{"formula": "Rb4Pb3P4S15", "sg": "P1", "xc": "DFT-PBEsol", "E_form [eV/atom]": -0.66}
{"formula": "211 MAX phase Nb2AlC", "xc": "DFT-r2SCAN", "E_form [eV/atom]": -0.60}
{"formula": "Ba2BiPaO6", "sg": "R-3", "xc": "DFT-r2SCAN", "E_form [eV/atom]": -2.97}
{"formula": "KLaCo4P4", "sg": "P4/mmm", "xc": "DFT-r2SCAN", "E_form [eV/atom]": -0.77}
{"formula": "BiAl2SbO6", "sg": "R3", "xc": "r²SCAN+rVV10", "E_form [eV/atom]": -2.37}
{"formula": "BiCuOI2", "sg": "P4/nmm", "xc": "r²SCAN+rVV10", "E_form [eV/atom]": -0.72}
{"formula": "Hf2Ir6B7", "sg": "P-3", "xc": "DFT-PBE", "E_form [eV/atom]": -0.54}
{"formula": "NaZr2S4", "sg": "R-3m", "xc": "DFT-PBEsol", "E_form [eV/atom]": -1.58}
{"formula": "SrMn4O5", "sg": "C2", "xc": "r²SCAN+U", "E_form [eV/atom]": -2.13}
{"formula": "LiFeS2", "sg": "Cm", "xc": "DFT-r2SCAN", "E_form [eV/atom]": -0.91}
{"formula": "LiAlSi2O6", "sg": "C2", "xc": "DFT-r2SCAN", "E_form [eV/atom]": -3.03, "measured": "LiAlSi2O6 (α spodumene, C2/c): formation enthalpy = -730.1 kcal/mol (298 K)"}
{"formula": "Eu5Nb4MoO20", "sg": "C2/c", "xc": "DFT-r2SCAN", "E_form [eV/atom]": -3.10}
{"formula": "CeNH", "sg": "P4/nmm", "xc": "DFT-r2SCAN", "E_form [eV/atom]": -1.17}
{"formula": "GdNiIr4", "sg": "Pmmm", "xc": "DFT-r2SCAN", "E_form [eV/atom]": -0.38}
{"formula": "KAg2TaSe4", "sg": "Ama2", "xc": "r²SCAN+rVV10", "E_form [eV/atom]": -0.73}
{"formula": "half-Heusler LaPtBi", "xc": "r²SCAN+rVV10", "E_form [eV/atom]": -1.15}
{"formula": "CrV2O5", "sg": "Cc", "xc": "r²SCAN+U", "E_form [eV/atom]": -2.47}
{"formula": "BaCa2Te3", "sg": "Cmcm", "xc": "DFT-PBE", "E_form [eV/atom]": -1.53}
{"formula": "Ru2VSb", "sg": "Fm-3m", "xc": "DFT-r2SCAN", "E_form [eV/atom]": -0.22}
{"formula": "Ti5Ge3", "sg": "P6_3/mcm", "xc": "DFT-r2SCAN", "E_form [eV/atom]": -0.75, "measured": "formation enthalpy = -558 kJ/mol (give or take 0.052, by the third law with an estimated entropy, at 298 K, by Knudsen effusion mass spectrometry)"}
{"formula": "Cs6Cr5S8", "sg": "I4mm", "xc": "DFT-r2SCAN", "E_form [eV/atom]": -1.10}
{"formula": "YCoGeH2", "sg": "P63/mmc", "xc": "r²SCAN+rVV10", "E_form [eV/atom]": -0.59}
{"formula": "LiGdSn2", "sg": "Cmcm", "xc": "DFT-r2SCAN", "E_form [eV/atom]": -0.53}
{"formula": "TiTeBr", "sg": "Pm", "xc": "DFT-r2SCAN", "E_form [eV/atom]": -1.07}